Simulation summary

ordered CuTe$_{0.5}$Se$_{0.5}$ [P$\bar{6}$m2], (0001)-plane biaxial strain: -2%
functional: RPBE+D3
atomic volume: 19 Å³/atom

Mn$_{3}$Te$_{3}$Tl [P6$_{3}$/m]
functional: DFT (PBEsol)
atomic volume: 22 Å³/atom

GePtTa [P4/nmm], at 6 GPa
functional: LAK
atomic volume: 17 Å³/atom

ordered W$_{0.5}$Mo$_{0.5}$O$_{3}$ [Pmm2], uniaxially strained by -1.5% along [100]
functional: PET-OMat-S (machine-learned potential)
atomic volume: 14 Å³/atom

ordered Ba$_{0.5}$Ca$_{0.5}$Ga$_{2}$ [Pmmm]
functional: DFT (PBE)
atomic volume: 27 Å³/atom

ordered AlP$_{0.25}$As$_{0.75}$ [Amm2]
functional: DFT (PBE)
atomic volume: 23 Å³/atom

NaCrWS4 [P2/m]
functional: DFT (PBE)
atomic volume: 20 Å³/atom

MoNbScV [Pm], uniaxially strained by +0.75% along [100]
functional: DFT (PBE)
atomic volume: 17 Å³/atom

ordered Ga$_{0.75}$Al$_{0.25}$N [Cm], (010)-plane biaxial strain: -2%
functional: GFN1-xTB (tight binding)
atomic volume: 12 Å³/atom

wurtzite CdO
functional: MACE-MPA-0 (machine-learned potential)
atomic volume: 17 Å³/atom
measured: CdO (Fm-3m): volume 12.94 Å³/atom (diffraction)

PbSeSnTe [P4/mmm], uniaxially strained by +1.5% along [001]
functional: DFT-LDA
atomic volume: 29 Å³/atom

BaTbMn2O5 [P4/nmm]
functional: PBE+U
atomic volume: 14 Å³/atom

rock salt LaSe
functional: DFT (PBE)
atomic volume: 28 Å³/atom
measured: volume 27.82 Å³/atom (diffraction)

As$_{4}$GaIn$_{4}$P [I4mm], (001)-plane biaxial strain: +2.25%
functional: PET-OMat-S (machine-learned potential)
atomic volume: 23 Å³/atom

CuS$_{2}$Sc [P3m1], uniaxially strained by -2.4% along [0001]
functional: RPBE
atomic volume: 19 Å³/atom
measured: unstrained CuS2Sc (P3m1): volume 18.40 Å³/atom (diffraction)

Pb2CdSn3Te6 [P4/mmm], +0.5% uniaxial strain along [110]
functional: DFT (PBEsol)
atomic volume: 31 Å³/atom

CdHg$_{2}$MgSe$_{4}$ [Pmm2]
functional: PET-MAD-S 1.6 (machine-learned potential)
atomic volume: 29 Å³/atom

Ge$_{6}$Si$_{5}$Sn [P$\bar{4}$m2]
functional: PET-OMAD-S (machine-learned potential)
atomic volume: 22 Å³/atom

AlIn$_{2}$N$_{5}$Sc$_{2}$ [Cm]
functional: DFT (PBEsol)
atomic volume: 11 Å³/atom

Ca$_{3}$Cl$_{2}$Cu$_{2}$O$_{4}$ [I4/mmm]
functional: DFT-LDA
atomic volume: 13 Å³/atom

LaO$_{6}$Sc$_{2}$Y [P$\bar{3}$m1]
functional: r2SCAN meta-GGA
atomic volume: 14 Å³/atom

Bi2FeNiO6 [R3]
functional: DFT (PBEsol)
atomic volume: 11 Å³/atom

NaLiO8Cl2 [Amm2], +2.4% biaxial strain in the (100) plane
functional: PET-OMat-S (machine-learned potential)
atomic volume: 14 Å³/atom

LaO$_{4}$Ta [Cmc2$_{1}$]
functional: PET-OMAD-S+D3(BJ) (machine-learned potential)
atomic volume: 14 Å³/atom
measured: volume 13.61 Å³/atom (diffraction)